Computed values

We ran r2SCAN+D3(BJ) on MgSn5O6 [#99] (-1.5% (001) biaxial strain) and found that its lattice constant a is 3.763 Å, its lattice constant c is 14.43 Å, its density is 5.804 g/cm³, its mean distance to the nearest neighbour is 2.138 Å, its shortest distance from Mg to its first shell of neighbours is 1.946 Å and its longest distance from Mg to its first shell of neighbours is 1.946 Å.
When Fe2Co7Ni [#156] (+3% (0001) biaxial strain) is calculated with PBE, the lattice constant a is 2.566 Å, the lattice constant c is 20.11 Å, the density is 8.440 g/cm³, the mean distance to the nearest neighbour is 2.474 Å, the shortest distance from Ni to its first shell of neighbours is 2.486 Å and the longest distance from Ni to its first shell of neighbours is 2.566 Å.
We ran PBE on orthorhombic NiGe [#62] and found that its lattice constant a is 5.376 Å, its lattice constant b is 3.496 Å, its lattice constant c is 5.832 Å, its density is 7.959 g/cm³ and its mean distance to the nearest neighbour is 2.352 Å. As measured, it has a = 5.381, b = 3.428, c = 5.811 Å (on the paper's own axes).
We ran PBE on LaAgSTe [#14] (-0.8% (010) biaxial strain) and found that its lattice constant a is 6.661 Å, its lattice constant b is 7.933 Å, its lattice constant c is 7.729 Å, its density is 6.636 g/cm³, its mean distance to the nearest neighbour is 2.683 Å and its shortest distance from La to its first shell of neighbours is 2.944 Å.
When InGa2Al5N8 [#111] (-1.5% (001) biaxial strain) is calculated with PBE, the lattice constant a is 4.453 Å, the lattice constant c is 9.158 Å, the density is 4.584 g/cm³, the mean distance to the nearest neighbour is 1.924 Å, the shortest distance from Al to its first shell of neighbours is 1.897 Å and the longest distance from Al to its first shell of neighbours is 1.909 Å.
We ran PBE on Dy6Fe7Ga8Al8 [#139] and found that its lattice constant a is 8.856 Å and its lattice constant c is 12.46 Å.
We ran PBEsol on In3AlSb4 [#25] (+0.75% (100) biaxial strain) and found that its lattice constant a is 4.512 Å, its lattice constant b is 9.137 Å, its lattice constant c is 6.434 Å, its density is 5.375 g/cm³, its mean distance to the nearest neighbour is 2.746 Å and its shortest distance from In to its first shell of neighbours is 2.804 Å.
When NaCuO [#139] is calculated with PBE, the lattice constant a is 8.889 Å, the lattice constant c is 4.753 Å, the density is 3.626 g/cm³, the mean distance to the nearest neighbour is 2.029 Å, the shortest distance from Na to its first shell of neighbours is 2.393 Å and the longest distance from Na to its first shell of neighbours is 2.403 Å. In the lab, NaCuO (I4/mmm) shows a = 8.87, c = 4.67 Å (diffraction).